Computed values

Q: What does MACE-MPA-0 (machine-learned potential) give for InAl<sub>3</sub>P<sub>3</sub>N [No. 156]?
A: The volume is 19.5 Å³/atom.

Q: What does PET-OMAD-S (machine-learned potential) give for SrCa<sub>3</sub>S<sub>4</sub> [No. 123]?
A: The volume is 23.5 Å³/atom.

Task: estimate the HSE06 result for Zn<sub>2</sub>SnTe<sub>2</sub>Se<sub>2</sub> [No. 3] (under 4 GPa).
Answer: volume 26.6 Å³/atom

Q: What does r2SCAN+SOC give for Li<sub>2</sub>Ge<sub>4</sub>Sb<sub>5</sub>As [No. 8]?
A: The volume is 28.2 Å³/atom.

Task: estimate the HSE06+D3(BJ) result for TiPt2Se4Te2 [P-3m1] (+1% uniaxial strain along [11-20]).
Answer: volume 21.2 Å³/atom

Q: What does HSE06 give for BaSrPtO3 [C2/m]?
A: The volume is 16.3 Å³/atom.

Task: estimate the r²SCAN result for ZrAu<sub>2</sub>Al [No. 71].
Answer: volume 18.1 Å³/atom

Task: estimate the rVV10 result for SiCl4 [C2/c] (at 3 GPa).
Answer: volume 22.8 Å³/atom

Q: What does MS0 give for TaGeSi [Cmmm]?
A: The volume is 15.2 Å³/atom.

Task: estimate the OFR2 result for MnCoRuSn [No. 47].
Answer: volume 14.0 Å³/atom

Q: What does LDA give for ZrSn2N4 [R3m]?
A: The volume is 13.0 Å³/atom.

Q: What does r2SCAN-L give for rock-salt scandium monosulfide?
A: The volume is 17.6 Å³/atom.
Measurements on it find a volume of 17.23 Å³/atom (diffraction).